{"formula": "ZrIr₂Co", "sg": "P4/mmm, no. 123", "xc": "HSE", "elastic stiffness c13 [GPa]": 202.0, "elastic stiffness c33 [GPa]": 415.1, "elastic stiffness c44 [GPa]": 186.4, "Poisson's ratio (Hill)": 0.255, "polycrystalline longitudinal sound velocity [km s⁻¹]": 5.546, "transverse acoustic velocity v_T in polycrystalline form [km s⁻¹]": 3.179}
{"formula": "Zr₂CdAl", "sg": "P4/mmm, no. 123", "case": "cell parameters taken from Zr₂ZnAl", "xc": "r²SCAN", "elastic stiffness c13 [GPa]": 126.5, "elastic stiffness c33 [GPa]": 188.9, "elastic stiffness c44 [GPa]": 107.5, "Poisson's ratio (Hill)": 0.338}
{"formula": "Mg₃Co₄Ga", "sg": "P4/mmm, no. 123", "case": "cell parameters taken from Mg₃Rh₄Ga", "xc": "GGA-PBEsol", "elastic stiffness c13 [GPa]": 53.31, "elastic stiffness c33 [GPa]": 87.55, "elastic stiffness c44 [GPa]": 72.13, "largest local magnetic moment (spin contribution) [μB]": 0.890, "Poisson's ratio (Hill)": 0.239, "polycrystalline longitudinal sound velocity [km s⁻¹]": 4.823}
{"formula": "MgCdBe2S4", "sg": "P3m1", "xc": "GGA-PBEsol", "elastic stiffness c13 [GPa]": 47.12, "elastic stiffness c33 [GPa]": 171.0, "elastic stiffness c44 [GPa]": 9.57, "Poisson's ratio (Hill)": 0.368, "polycrystalline longitudinal sound velocity [km s⁻¹]": 5.573, "transverse acoustic velocity v_T in polycrystalline form [km s⁻¹]": 2.543}
{"formula": "Ta₂CrRu", "sg": "P4/mmm, no. 123", "xc": "r²SCAN", "elastic stiffness c13 [GPa]": 146.2, "elastic stiffness c33 [GPa]": 474.4, "elastic stiffness c44 [GPa]": 83.33, "Poisson's ratio (Hill)": 0.311, "polycrystalline longitudinal sound velocity [km s⁻¹]": 5.359, "transverse acoustic velocity v_T in polycrystalline form [km s⁻¹]": 2.808}
{"formula": "CsLi₂Br₃", "sg": "P4̄m2, no. 115", "xc": "DFT-LDA", "elastic stiffness c13 [GPa]": 19.91, "elastic stiffness c33 [GPa]": 29.13, "elastic stiffness c44 [GPa]": 12.92, "Poisson's ratio (Hill)": 0.319, "polycrystalline longitudinal sound velocity [km s⁻¹]": 3.024, "transverse acoustic velocity v_T in polycrystalline form [km s⁻¹]": 1.560}
{"formula": "In₄Al₃P₆Sb", "sg": "R3m, no. 160", "case": "cell parameters taken from In₄Ga₃P₆Sb", "xc": "GGA-PBEsol", "elastic stiffness c13 [GPa]": 39.71, "elastic stiffness c33 [GPa]": 133.7, "elastic stiffness c44 [GPa]": 30.17, "Poisson's ratio (Hill)": 0.288, "polycrystalline longitudinal sound velocity [km s⁻¹]": 5.301, "transverse acoustic velocity v_T in polycrystalline form [km s⁻¹]": 2.893}
{"formula": "AlTaNi2", "sg": "P4/mmm", "xc": "GGA-PBEsol", "elastic stiffness c13 [GPa]": 163.0, "elastic stiffness c33 [GPa]": 280.7, "elastic stiffness c44 [GPa]": 134.6, "Poisson's ratio (Hill)": 0.315, "polycrystalline longitudinal sound velocity [km s⁻¹]": 5.444, "transverse acoustic velocity v_T in polycrystalline form [km s⁻¹]": 2.832}
{"formula": "BaIn₂O₄", "sg": "I4/mmm, no. 139", "xc": "r2SCAN+D3(BJ)", "elastic stiffness c13 [GPa]": 86.90, "elastic stiffness c33 [GPa]": 277.4, "elastic stiffness c44 [GPa]": 41.71, "Poisson's ratio (Hill)": 0.310, "polycrystalline longitudinal sound velocity [km s⁻¹]": 5.190, "transverse acoustic velocity v_T in polycrystalline form [km s⁻¹]": 2.726}
{"formula": "FeGaAl", "sg": "P4₂/mmc, no. 131", "xc": "r²SCAN", "remark": "not the ground state", "elastic stiffness c13 [GPa]": 48.48, "elastic stiffness c33 [GPa]": 350.7, "elastic stiffness c44 [GPa]": 55.64, "largest local magnetic moment (spin contribution) [μB]": 1.747, "Poisson's ratio (Hill)": 0.248, "polycrystalline longitudinal sound velocity [km s⁻¹]": 6.172}
{"formula": "HfVSe₃Te", "sg": "P3m1, no. 156", "xc": "rVV10", "elastic stiffness c13 [GPa]": 12.85, "elastic stiffness c33 [GPa]": 43.46, "elastic stiffness c44 [GPa]": 12.08, "largest local magnetic moment (spin contribution) [μB]": 1.274, "Poisson's ratio (Hill)": 0.269}
{"formula": "MgIn₂S₄ (magnesium thioindate)", "sg": "R3̄m, no. 166", "xc": "r2SCAN+D3(BJ)", "elastic stiffness c13 [GPa]": 16.92, "elastic stiffness c33 [GPa]": 51.04, "elastic stiffness c44 [GPa]": 11.43, "Poisson's ratio (Hill)": 0.298}
{"formula": "Ca₂Al₂S₅", "sg": "P3̄m1, no. 164", "xc": "r2SCAN+D3(BJ)", "elastic stiffness c13 [GPa]": 23.57, "elastic stiffness c33 [GPa]": 66.18, "elastic stiffness c44 [GPa]": 18.88, "Poisson's ratio (Hill)": 0.274}
{"formula": "CoNi₃", "sg": "I4/mmm, no. 139", "experimental value": "CoNi3 (alloy, Fm-3m): ordered moment 1.9 μB (for Co, neutron diffuse scattering)", "xc": "r²SCAN", "elastic stiffness c13 [GPa]": 171.3, "elastic stiffness c33 [GPa]": 298.9, "elastic stiffness c44 [GPa]": 148.3, "largest local magnetic moment (spin contribution) [μB]": 1.984, "Poisson's ratio (Hill)": 0.291, "polycrystalline longitudinal sound velocity [km s⁻¹]": 6.237}
{"formula": "Sr₂SI₂", "sg": "P3̄m1, no. 164", "xc": "rev-vdW-DF2", "elastic stiffness c13 [GPa]": 10.23, "elastic stiffness c33 [GPa]": 26.16, "elastic stiffness c44 [GPa]": 7.02, "50th-percentile optical transition energy [eV]": 6.521, "Poisson's ratio (Hill)": 0.269}
{"formula": "YOI (yttrium oxide iodide)", "sg": "R3̄m, no. 166", "xc": "rev-vdW-DF2", "elastic stiffness c13 [GPa]": 12.04, "elastic stiffness c33 [GPa]": 45.76, "elastic stiffness c44 [GPa]": 9.51, "Poisson's ratio (Hill)": 0.271}
{"formula": "V2Al", "sg": "I4/mmm", "xc": "r²SCAN", "elastic stiffness c13 [GPa]": 102.6, "elastic stiffness c33 [GPa]": 248.7, "elastic stiffness c44 [GPa]": 124.5, "Poisson's ratio (Hill)": 0.246, "polycrystalline longitudinal sound velocity [km s⁻¹]": 7.566, "transverse acoustic velocity v_T in polycrystalline form [km s⁻¹]": 4.389}
{"formula": "Ni₃In", "sg": "I4/mmm, no. 139", "xc": "GGA-PBEsol", "elastic stiffness c13 [GPa]": 164.1, "elastic stiffness c33 [GPa]": 209.4, "elastic stiffness c44 [GPa]": 92.72, "Poisson's ratio (Hill)": 0.352, "polycrystalline longitudinal sound velocity [km s⁻¹]": 5.145, "transverse acoustic velocity v_T in polycrystalline form [km s⁻¹]": 2.460}
{"formula": "WC-type MoN", "sg": "P-6m2", "xc": "DFT-LDA", "elastic stiffness c13 [GPa]": 253.9, "elastic stiffness c33 [GPa]": 815.5, "elastic stiffness c44 [GPa]": 143.3, "Poisson's ratio (Hill)": 0.288, "polycrystalline longitudinal sound velocity [km s⁻¹]": 8.395, "transverse acoustic velocity v_T in polycrystalline form [km s⁻¹]": 4.578}
{"formula": "B₂S₃ (boron trisulfide)", "sg": "P3₁21, no. 152", "xc": "DFT-LDA", "elastic stiffness c13 [GPa]": 17.54, "elastic stiffness c33 [GPa]": 55.94, "elastic stiffness c44 [GPa]": 30.24, "Poisson's ratio (Hill)": 0.208, "polycrystalline longitudinal sound velocity [km s⁻¹]": 5.552, "transverse acoustic velocity v_T in polycrystalline form [km s⁻¹]": 3.370}
{"formula": "SrCuO₂", "sg": "P4/mmm, no. 123", "case": "cell parameters taken from SrAgO₂", "xc": "r²SCAN", "elastic stiffness c13 [GPa]": 13.18, "elastic stiffness c33 [GPa]": 138.1, "elastic stiffness c44 [GPa]": 35.39, "Poisson's ratio (Hill)": 0.217, "polycrystalline longitudinal sound velocity [km s⁻¹]": 4.886, "transverse acoustic velocity v_T in polycrystalline form [km s⁻¹]": 2.936}
{"formula": "Mn5Pb2Al", "sg": "I4/mmm", "xc": "HSE03", "remark": "doubtful: it relaxed to a cell whose proportions differ from the given one's by over 8%", "elastic stiffness c13 [GPa]": 41.28, "elastic stiffness c33 [GPa]": 35.31, "elastic stiffness c44 [GPa]": 27.38, "largest local magnetic moment (spin contribution) [μB]": 4.372, "Poisson's ratio (Hill)": 0.329, "polycrystalline longitudinal sound velocity [km s⁻¹]": 2.930}
{"formula": "VCo₇", "sg": "P6̄m2, no. 187", "xc": "GGA-PBEsol", "remark": "doubtful", "elastic stiffness c13 [GPa]": 133.4, "elastic stiffness c33 [GPa]": 476.1, "elastic stiffness c44 [GPa]": 113.6, "largest local magnetic moment (spin contribution) [μB]": 1.489, "Poisson's ratio (Hill)": 0.283, "polycrystalline longitudinal sound velocity [km s⁻¹]": 6.680}
{"formula": "MgCd₂HgS₄", "sg": "P3m1, no. 156", "xc": "r²SCAN", "elastic stiffness c13 [GPa]": 43.74, "elastic stiffness c33 [GPa]": 94.23, "elastic stiffness c44 [GPa]": 14.68, "Poisson's ratio (Hill)": 0.370, "polycrystalline longitudinal sound velocity [km s⁻¹]": 4.142, "transverse acoustic velocity v_T in polycrystalline form [km s⁻¹]": 1.880}
{"formula": "Sr2AsCl", "sg": "R-3m", "xc": "HISS", "elastic stiffness c13 [GPa]": 17.24, "elastic stiffness c33 [GPa]": 40.14, "elastic stiffness c44 [GPa]": 16.27, "Poisson's ratio (Hill)": 0.249, "polycrystalline longitudinal sound velocity [km s⁻¹]": 3.804, "transverse acoustic velocity v_T in polycrystalline form [km s⁻¹]": 2.199}
{"formula": "Mo₂FeGaN", "sg": "P4/mmm, no. 123", "case": "cell parameters taken from Cr₂FeGaN", "xc": "r²SCAN", "remark": "doubtful: a control may not isolate what it is meant to, or may not be quite as described", "elastic stiffness c13 [GPa]": 152.3, "elastic stiffness c33 [GPa]": 350.9, "elastic stiffness c44 [GPa]": 110.9, "largest local magnetic moment (spin contribution) [μB]": 1.925}
{"formula": "BaHOI", "sg": "P63mc", "xc": "GGA-PBEsol", "elastic stiffness c13 [GPa]": 13.90, "elastic stiffness c33 [GPa]": 59.08, "elastic stiffness c44 [GPa]": 2.76, "Poisson's ratio (Hill)": 0.375, "polycrystalline longitudinal sound velocity [km s⁻¹]": 2.908, "transverse acoustic velocity v_T in polycrystalline form [km s⁻¹]": 1.299}
{"formula": "Hg₂Zn₃S₄Se", "sg": "I4̄m2, no. 119", "xc": "GGA-PBEsol", "elastic stiffness c13 [GPa]": 59.16, "elastic stiffness c33 [GPa]": 89.07, "elastic stiffness c44 [GPa]": 33.83, "Poisson's ratio (Hill)": 0.342, "polycrystalline longitudinal sound velocity [km s⁻¹]": 4.087, "transverse acoustic velocity v_T in polycrystalline form [km s⁻¹]": 2.002}
{"formula": "CdZn₅S₄Te₂", "sg": "R3, no. 146", "xc": "GGA-PBEsol", "elastic stiffness c13 [GPa]": 38.77, "elastic stiffness c33 [GPa]": 120.5, "elastic stiffness c44 [GPa]": 21.59, "Poisson's ratio (Hill)": 0.318, "polycrystalline longitudinal sound velocity [km s⁻¹]": 4.469, "transverse acoustic velocity v_T in polycrystalline form [km s⁻¹]": 2.310}
{"formula": "hexagonal close-packed lanthanum metal", "experimental value": "La (dhcp, P63/mmc): Poisson's ratio 0.28 (300 K); La (α, P63/mmc): longitudinal speed of sound 2770 m/s, transverse speed of sound 1540 m/s", "xc": "HSE12s", "elastic stiffness c13 [GPa]": 17.26, "elastic stiffness c33 [GPa]": 48.92, "elastic stiffness c44 [GPa]": 9.56, "Poisson's ratio (Hill)": 0.294, "polycrystalline longitudinal sound velocity [km s⁻¹]": 2.705, "transverse acoustic velocity v_T in polycrystalline form [km s⁻¹]": 1.462}
{"formula": "Ti2PtNiGe2", "sg": "R3m", "xc": "GGA-PBEsol", "elastic stiffness c13 [GPa]": 104.5, "elastic stiffness c33 [GPa]": 285.3, "elastic stiffness c44 [GPa]": 70.16, "Poisson's ratio (Hill)": 0.304, "polycrystalline longitudinal sound velocity [km s⁻¹]": 5.505, "transverse acoustic velocity v_T in polycrystalline form [km s⁻¹]": 2.922}
{"formula": "CdGa₂SiAs₄", "sg": "I4̄2m, no. 121", "xc": "r²SCAN", "elastic stiffness c13 [GPa]": 52.02, "elastic stiffness c33 [GPa]": 104.2, "elastic stiffness c44 [GPa]": 53.40, "Poisson's ratio (Hill)": 0.255, "polycrystalline longitudinal sound velocity [km s⁻¹]": 4.921, "transverse acoustic velocity v_T in polycrystalline form [km s⁻¹]": 2.822}